We ran PET-OMat-S (machine-learned potential) on Co<sub>4</sub>GeNi in P-6m2 (7.5 GPa) and found that its mean atomic volume is 11.0 Å³/atom. When AuF<sub>11</sub>FeHf<sub>2</sub> in C2/m is calculated with PBE+U, the magnetic moment is 0.27 μ_B/atom. We ran EAM (force field) on W2Ta3 in Fmmm (-2% uniaxial strain along [100]) and found that its E<sub>strain</sub> is 4.463 meV atom⁻¹ and its uniaxial stress (tension positive) is -4.172 GPa. We ran rev-vdW-DF2 on O<sub>4</sub>Sn<sub>3</sub>Zn in P4mm (1 GPa) and found that its mean atomic volume is 17.0 Å³/atom. We ran HSE on a 2D sheet of HfSe<sub>8</sub>WZr<sub>2</sub> (remark: doubtful: this k-mesh is coarse for a metal) and found that its work function Φ is 5.22 eV. We ran SevenNet-0 (machine-learned potential) on B2 MgAg in Pm-3m (+0.75% biaxial strain in the (111) plane) and found that its E<sub>strain</sub> is 0.653 meV atom⁻¹ and its ⟨σ<sub>∥</sub>⟩ (tension positive) is 0.741 GPa. When CdTe is calculated with r²SCAN, the VRH shear modulus G is 14.06 GPa, the VRH-averaged elastic modulus E is 37.79 GPa, the second-order elastic constant C<sub>11</sub> is 51.56 GPa, the second-order elastic constant C<sub>12</sub> is 34.53 GPa and the second-order elastic constant C<sub>44</sub> is 19.69 GPa. In experiments on CdTe (F-43m), the shear modulus is 14 GPa (polycrystal, 298 K), the Young's modulus is 38.4 GPa, the C11 is 53.51 GPa (zincblende, 298 K), the C12 is 37.4 GPa (single crystal, 300 K) and the C44 is 19.9 GPa (cubic, single crystal). We ran PBE+D3(BJ) on In<sub>2</sub>NP in P-6m2 and found that its mean atomic volume is 24.4 Å³/atom. When CoNi2Sn6 in I4/mmm is calculated with SevenNet-0 (machine-learned potential), the mean atomic volume is 20.6 Å³/atom. We ran PW91 on MoS<sub>4</sub>Ta in P-6m2 (+3% (0001) biaxial strain, out-of-plane dimension fixed) and found that its calculated VBM–CBM gap is 0.00 eV. We ran r²SCAN on GaB4N5 in R3m and found that its calculated direct band gap is 3.401 eV. We ran PET-OMat-S (machine-learned potential) on Al<sub>2</sub>Mg<sub>3</sub>N<sub>4</sub> in C2/c and found that its mean atomic volume is 11.1 Å³/atom. When Ag<sub>3</sub>Bi<sub>2</sub>Cu<sub>3</sub> in Pmm2 is calculated with GGA-PBE, the enthalpy of formation is 0.15 eV atom⁻¹. When B<sub>2</sub>HfZr in Pmc2<sub>1</sub> is calculated with r2SCAN+rVV10, the density of states N(E) averaged over approximately E<sub>F</sub> ± 0.2 eV is 0.465 states/eV per atom. We ran AM05 on Au3Sn in P-6m2 (at 2.5 GPa) and found that its mean atomic volume is 18.7 Å³/atom. We ran GGA-PBEsol on PbTi<sub>3</sub> in P6<sub>3</sub>/mmc and found that its mass per unit volume is 8.140 g cm⁻³, its nearest-neighbor distance averaged over all atoms is 2.877 Å, its cell length a is 5.903 Å, its lattice parameter c is 4.743 Å and its mean distance between the lead site and the 12 closest atoms is 2.953 Å. We ran GGA-PBEsol on Hf2Zr2C3N in R-3m and found that its cell length a is 3.265 Å, its lattice parameter c is 31.95 Å, its mass per unit volume is 9.957 g cm⁻³ and its nearest-neighbor distance averaged over all atoms is 2.279 Å. When 2H-S<sub>2</sub>Sn (uniaxially strained by -2.4% along [1-100]) is calculated with PBE+D3(BJ), the lowest optical phonon frequency at Γ (imaginary shown as negative) is 197.7 1/cm and the relative permittivity ε<sub>r</sub> (electronic contribution, averaged over directions) is 8.017. As measured, unstrained S2Sn (P-3m1) has an electronic permittivity of 7.6 (in the basal plane). We ran PET-OMat-S (machine-learned potential) on HfS<sub>4</sub>Se<sub>4</sub>Sn<sub>2</sub>Zr in P3m1 (remark: doubtful: it includes the strain energy of another functional's geometry) and found that its enthalpy of formation is -0.93 eV atom⁻¹. We ran GGA-PBEsol on AlN (+1.6% (10-10) biaxial strain, out-of-plane dimension fixed) and found that its static dielectric constant κ is 9.0. When unstrained AlN (P63mc) is measured, the static permittivity is 8.8 (298 K). When HfO<sub>4</sub>Zr in P-4m2 is calculated with r2SCANh, the calculated direct band gap is 5.752 eV. We ran rev-vdW-DF2 on Ca<sub>2</sub>LaNaO<sub>12</sub>Ti<sub>4</sub> in P-42m (biaxially strained by +1.6% in the (100) plane) and found that its orientationally averaged effective hole mass (harmonic average) is 1.890 mₑ. We ran LDA on Cu<sub>8</sub>NiPt<sub>3</sub> in Pmmm (uniaxially strained by +1.5% along [100]) and found that its density of states N(E) averaged over approximately E<sub>F</sub> ± 0.4 eV is 0.606 states/eV per atom. When wurtzite ClCu in P6<sub>3</sub>mc (uniaxially strained by +1.6% along [1-100]) is calculated with r2SCAN+D3(BJ), the mean atomic volume is 18.9 Å³/atom. In experiments on unstrained ClCu (P63mc), the volume is 21.25 Å³/atom (diffraction).